Computed values

Crystal & Space group & Method & Remark & Result & expt. \\
\hline
PdMnTe2Se2 & P2/m & PET-OMat-S (machine-learned potential) & - & Voigt–Reuss–Hill shear modulus 10.80 GPa; Hill-averaged Young's modulus 29.29 GPa & - \\
Lu2CdS4 thiospinel & - & PET-OMat-S+D3(BJ) (machine-learned potential) & - & Voigt–Reuss–Hill shear modulus 23.86 GPa; Hill-averaged Young's modulus 64.47 GPa; elastic stiffness constant C11 90.59 GPa; elastic stiffness constant C12 63.02 GPa; elastic stiffness constant C44 34.44 GPa; isotropic Poisson ratio (VRH) 0.351 & - \\
CsKPtCl3Br3 & R3m & r²SCAN & - & Voigt–Reuss–Hill shear modulus 7.30 GPa; Hill-averaged Young's modulus 18.31 GPa; elastic stiffness constant C11 22.87 GPa; elastic stiffness constant C12 7.60 GPa; elastic stiffness constant C13 6.30 GPa & - \\
In5AlAs6 & Cm & MACE-MPA-0 (machine-learned potential) & - & Voigt–Reuss–Hill shear modulus 22.22 GPa; Hill-averaged Young's modulus 58.76 GPa; isotropic Poisson ratio (VRH) 0.323; Vickers hardness HV from an empirical formula 3.355 GPa; polycrystalline longitudinal sound velocity 4.080 km s⁻¹; shear sound speed (polycrystalline) 2.088 km s⁻¹ & - \\
In2AlSb2As & P3m1 & LDA & - & Voigt–Reuss–Hill shear modulus 26.20 GPa; Hill-averaged Young's modulus 67.50 GPa; elastic stiffness constant C11 92.49 GPa; elastic stiffness constant C12 36.52 GPa; elastic stiffness constant C13 29.86 GPa; elastic stiffness constant C33 101.1 GPa & - \\
ZrWN2 & P3m1 & SevenNet-0 (machine-learned potential) & - & Voigt–Reuss–Hill shear modulus 98.33 GPa; Hill-averaged Young's modulus 267.5 GPa; elastic stiffness constant C11 428.1 GPa; elastic stiffness constant C12 241.8 GPa; elastic stiffness constant C13 224.3 GPa; elastic stiffness constant C33 680.5 GPa & - \\
CdCo3O4 & P3m1 & PET-OMat-S (machine-learned potential) & - & Voigt–Reuss–Hill shear modulus 23.26 GPa; Hill-averaged Young's modulus 65.31 GPa; elastic stiffness constant C11 140.3 GPa; elastic stiffness constant C12 97.77 GPa; elastic stiffness constant C13 92.41 GPa; elastic stiffness constant C33 177.6 GPa & - \\
Ba2VNbO6 & P4/mmm & MACE-MPA-0 (machine-learned potential) & - & Voigt–Reuss–Hill shear modulus 73.62 GPa; Hill-averaged Young's modulus 187.9 GPa; elastic stiffness constant C11 246.2 GPa; elastic stiffness constant C12 98.17 GPa; elastic stiffness constant C13 96.83 GPa; elastic stiffness constant C33 191.3 GPa & - \\
In2GaSb2As & Imm2 & PBEsol & doubtful & Voigt–Reuss–Hill shear modulus 24.03 GPa; Hill-averaged Young's modulus 61.94 GPa; isotropic Poisson ratio (VRH) 0.289; Vickers hardness HV from an empirical formula 3.629 GPa; polycrystalline longitudinal sound velocity 3.794 km s⁻¹; shear sound speed (polycrystalline) 2.069 km s⁻¹ & - \\
protactinium mononitride (PaN) & P63/mmc & MACE-MPA-0 (machine-learned potential) & - & Voigt–Reuss–Hill shear modulus 48.99 GPa; Hill-averaged Young's modulus 135.1 GPa; E − E_rocksalt 472.2 meV atom⁻¹; isotropic Poisson ratio (VRH) 0.379; polycrystalline longitudinal sound velocity 4.376 km s⁻¹; shear sound speed (polycrystalline) 1.933 km s⁻¹ & - \\
InGaS3 & P63/mmc & PBE & - & Voigt–Reuss–Hill shear modulus 26.09 GPa; Hill-averaged Young's modulus 69.72 GPa; elastic stiffness constant C11 101.7 GPa; elastic stiffness constant C12 71.50 GPa; elastic stiffness constant C13 41.20 GPa; elastic stiffness constant C33 126.6 GPa & - \\
Ge2SnN4 & P21/m & MACE-MPA-0 (machine-learned potential) & - & Voigt–Reuss–Hill shear modulus 50.70 GPa; Hill-averaged Young's modulus 137.5 GPa; isotropic Poisson ratio (VRH) 0.356; Vickers hardness HV from an empirical formula 7.656 GPa; polycrystalline longitudinal sound velocity 6.487 km s⁻¹; shear sound speed (polycrystalline) 3.067 km s⁻¹ & - \\
TiNbSi4 & Amm2 & PET-OMAD-S (machine-learned potential) & - & Voigt–Reuss–Hill shear modulus 90.33 GPa; Hill-averaged Young's modulus 224.1 GPa & - \\
Li5ScN2Te & P4/mmm & PET-OMat-S (machine-learned potential) & - & Voigt–Reuss–Hill shear modulus 30.01 GPa; Hill-averaged Young's modulus 75.08 GPa; elastic stiffness constant C11 83.31 GPa; elastic stiffness constant C12 35.30 GPa; elastic stiffness constant C13 17.14 GPa; elastic stiffness constant C33 153.4 GPa & - \\
Li2VNbO6 & R-3 & r²SCAN & - & Voigt–Reuss–Hill shear modulus 111.2 GPa; Hill-averaged Young's modulus 269.5 GPa; elastic stiffness constant C11 301.1 GPa; elastic stiffness constant C12 58.80 GPa; elastic stiffness constant C13 94.21 GPa & - \\
LuAl5 & P6/mmm & MACE-MPA-0 (machine-learned potential) & - & Voigt–Reuss–Hill shear modulus 24.29 GPa; Hill-averaged Young's modulus 66.08 GPa; elastic stiffness constant C11 119.3 GPa; elastic stiffness constant C12 66.80 GPa; elastic stiffness constant C13 51.14 GPa; elastic stiffness constant C33 132.7 GPa & - \\
Ga2AlAs3 & Cm & PET-OMAD-S (machine-learned potential) & - & Voigt–Reuss–Hill shear modulus 36.77 GPa; Hill-averaged Young's modulus 92.75 GPa; highest phonon frequency at q = 0 for the cell used in the calculation 346.8 1/cm; energy relative to the ordered Imm2 structure -0.590 meV atom⁻¹ & - \\
vacancy-ordered double perovskite Rb2SnBr6 & Fm-3m & PBEsol & - & Voigt–Reuss–Hill shear modulus 6.59 GPa; Hill-averaged Young's modulus 16.88 GPa; elastic stiffness constant C11 18.81 GPa; elastic stiffness constant C12 9.85 GPa; elastic stiffness constant C44 8.53 GPa & C11 = 19 GPa (Brillouin scattering / ultrasonics), C12 = 10.4 GPa (Brillouin scattering / ultrasonics), C44 = 8.4 GPa (Brillouin scattering / ultrasonics) \\
B6AlP7 & R3m & PET-MAD-S 1.6 (machine-learned potential) & - & Voigt–Reuss–Hill shear modulus 118.1 GPa; Hill-averaged Young's modulus 280.7 GPa; elastic stiffness constant C11 312.6 GPa; elastic stiffness constant C12 56.41 GPa; elastic stiffness constant C13 62.33 GPa; elastic stiffness constant C33 370.2 GPa & - \\
NiAgCu2 & R-3m & EAM (force field) & - & Voigt–Reuss–Hill shear modulus 29.34 GPa; Hill-averaged Young's modulus 81.11 GPa; elastic stiffness constant C11 158.0 GPa; elastic stiffness constant C12 90.02 GPa; elastic stiffness constant C13 83.80 GPa; elastic stiffness constant C33 207.3 GPa & - \\
Sn2Ge2STe3 & Cm & PET-MAD-S 1.6 (machine-learned potential) & - & Voigt–Reuss–Hill shear modulus 19.65 GPa; Hill-averaged Young's modulus 47.83 GPa & - \\
Pd2CoNiGe2 & P-6m2 & PET-OMat-S (machine-learned potential) & - & Voigt–Reuss–Hill shear modulus 55.76 GPa; Hill-averaged Young's modulus 150.8 GPa; elastic stiffness constant C11 274.2 GPa; elastic stiffness constant C12 152.8 GPa; elastic stiffness constant C13 122.1 GPa; elastic stiffness constant C33 209.4 GPa & - \\
Ru2CoSn & P42/mmc & SevenNet-l3i5 (machine-learned potential) & - & Voigt–Reuss–Hill shear modulus 32.92 GPa; Hill-averaged Young's modulus 93.93 GPa; highest phonon frequency at q = 0 for the cell used in the calculation 251.2 1/cm; energy relative to the ordered Fm-3m structure 30.48 meV atom⁻¹; isotropic Poisson ratio (VRH) 0.427 & - \\
TaNb5C2N4 & C2/m & PET-OMAD-S (machine-learned potential) & - & Voigt–Reuss–Hill shear modulus 139.9 GPa; Hill-averaged Young's modulus 362.3 GPa; isotropic Poisson ratio (VRH) 0.295; polycrystalline longitudinal sound velocity 7.163 km s⁻¹; shear sound speed (polycrystalline) 3.865 km s⁻¹; Debye temperature from elastic wave velocities 582.5 K & - \\